Simulation summary

optB86b-vdW run on hexagonal Pd2Ge (P-62m) finished: net magnetization = 0.00 μ_B/atom
LAK run on chrysoberyl (BeAl2O4) finished: C33 = 536 GPa, C44 = 152 GPa, C66 = 149 GPa
r2SCANh run on rhombohedral B1 O2 Rb1 (R-3c) finished: lattice parameter along the a axis = 13.159 Å, length of lattice vector c = 7.725 Å [experiment: a = 13.157, c = 7.743 Å (293 K, diffraction)]
r2SCAN+D4 run on K2O2 (Cmce) finished: lattice parameter along the a axis = 6.680 Å, b = 6.941 Å, length of lattice vector c = 6.428 Å [experiment: a = 6.736, b = 7.001, c = 6.479 Å (diffraction, on the paper's own axes)]